First-principles data

formula; space group; case; observed; method; result
1T-LiTiS₂; -; -; -; r2SCAN; bulk modulus 60 GPa
tetragonal LaAg₄Cd₇; I4̄, no. 82; -; -; r2SCAN; bulk modulus 74 GPa
In2Al3BiSb4; R3m; (01-12) surface; -; r2SCAN+rVV10; surface energy 0.66 J/m²
orthorhombic Zr₂TiO₆; Pbcn, no. 60; -; -; r2SCAN; formation energy -3.59 eV per atom
hexagonal PdBi; P6₃/mmc, no. 194; (101̄2) slab; -; r2SCAN; surface energy 0.76 J/m²
monoclinic Li₄HgP₂; Cc, no. 9; -; -; r2SCAN+rVV10; bulk modulus 51 GPa
hexagonal ScZrTc₃Ru; P6₃mc, no. 186; -; -; r2SCAN; volume 16.7 Å³ per atom
tetragonal AgCuZnAlS₄; I4̄, no. 82; wavelength: 1064, thickness: 10; -; r2SCAN+rVV10; "least plasma energy over polarisations 0.65 eV; ratio of the second-greatest to the greatest of the three principal plasma energies 1; width of the clear window above the lowest plasmon 0.00 eV; reflectance at 1064 nm 40 %; plasmonic quality −ε1/ε2 at 1064 nm 0.47; lightness L* 42"
orthorhombic AgNO₃; Pbca, no. 61; -; volume 12.97 Å³/atom (diffraction); HSE06+D3; volume 13.0 Å³ per atom
Zr2Nb2In; I4/mmm; -; -; r2SCAN; net magnetic moment 0.00 μB per atom
Na2PbNiO4; P4122; -; -; r2SCAN+U; "density 6.64 g/cm³; energy above competing phases 20 meV/atom"
rhombohedral ZrTaC₂; R3̄m, no. 166; wavelength: 633, thickness: 10; -; PBEsol; "least plasma energy over polarisations 5.91 eV; ratio of the second-greatest to the greatest of the three principal plasma energies 0.93; reflectance at 633 nm 26 %; plasmonic quality −ε1/ε2 at 633 nm 0.00; lightness L* 61; redness a* 1"
CsCl-type AgCl; -; -; -; r2SCAN+rVV10, averaged at 300 K; mean hole mass 1.35 mₑ
cubic VFe₂Co; F4̄3m, no. 216; -; -; phonons alone in PBEsol, with the spins held in order, at 300 K; "phonon-limited resistivity at 300 K 42.46 μΩ cm; phonon-limited mean free path of electrons at 300 K 2.4 nm"
orthorhombic Ga₃B₁₇N₁₈; Amm2, no. 38; wavelength: 589; -; HSE06 with independent particles, at long wavelengths; "long-wave refractive index by independent particles on HSE06's bands 1.64; long-wave birefringence by independent particles on HSE06's bands 0.255"
trigonal MgBe₂Al₂N₄; P3̄m1, no. 164; -; -; HSE06; volume 8.8 Å³ per atom
monoclinic HgS; C2/c, no. 15; temperature: 600, bands: hse06, carriers: electrons, doping: 19; -; strained cells' levels (r2SCAN, without spin-orbit coupling); electrons' deformation potential 2.8 eV
cubic Cs₂NaAs₃O₉; P2₁3, no. 198; -; -; DD-r2SCANH with spin-orbit coupling; excess of the least direct gap over the band gap by DD-r2SCANH 0.02 eV
tetragonal Ba₄In₂Te₂Se₅; P4/mbm, no. 127; -; -; strained cells' stresses (r2SCAN+rVV10); longitudinal modulus, as AMSET was given it 58 GPa
triclinic KNa₃Li₂AlAs₃; P1̄, no. 2; -; -; r2SCAN; theoretical band gap 1.50 eV
trigonal ZnPdO₃; P3̄1c, no. 163; -; -; r2SCAN+rVV10; formation energy -0.96 eV per atom
hexagonal LiCaSn; P6̄m2, no. 187; -; -; r2SCAN; volume 25.0 Å³ per atom
orthorhombic GePS; Pnma, no. 62; -; -; r2SCAN; net magnetic moment 0.00 μB per atom
monoclinic LaGdCuTiO₆; P2₁, no. 4; -; -; r2SCAN+U; "shear modulus 70 GPa; Young's modulus 181 GPa"
cubic TlBiSe₂; Fd3̄m, no. 227; -; -; r2SCAN; formation energy -0.49 eV per atom
monoclinic MgZnWO₄F₂; P2/c, no. 13; -; -; r2SCANh; "electronic permittivity 3.55; lowest optical vibration at Γ 41 cm⁻¹; highest vibration at Γ, with the longitudinal shift 936 cm⁻¹"
monoclinic Y₂Zr₃Pt₆Sb₆; Cm, no. 8; -; -; r2SCAN; "shear modulus 53 GPa; Young's modulus 137 GPa"
orthorhombic K₂CuVSe₂S₂; Fdd2, no. 43; -; -; r2SCAN; volume 26.3 Å³ per atom
tetragonal Tl₂CdSiTe₄; I4̄2m, no. 121; -; -; r2SCAN; "shear modulus 11 GPa; Young's modulus 29 GPa"
hexagonal TiTaN₂; P6₃/mmc, no. 194; -; -; r2SCAN+rVV10; bulk modulus 321 GPa
rhombohedral NiGa₁₂O₁₉; R3̄, no. 148; -; -; r2SCAN; formation energy -2.02 eV per atom
cubic BAs; -; temperature: 300; thermal conductivity 1000 W/(m K) (zincblende, single crystal, grown by CVT with NH4I); r2SCAN+rVV10; "lattice thermal conductivity in its best direction at 300 K by the Boltzmann equation in r2SCAN 1424.94 W/(m K); mean lattice thermal conductivity with one isotope of each element at 300 K by the Boltzmann equation in r2SCAN 1670.79 W/(m K); share of the heat-carrying phonons' scattering that is by four-phonon collisions at 300 K by the Boltzmann equation in r2SCAN 24.1 %; free path beyond which half of the heat is carried at 300 K by the Boltzmann equation in r2SCAN 1290.8 nm; lattice thermal conductivity along a at 300 K by the Boltzmann equation in r2SCAN 1424.94 W/(m K); lattice thermal conductivity along b at 300 K by the Boltzmann equation in r2SCAN 1424.94 W/(m K)"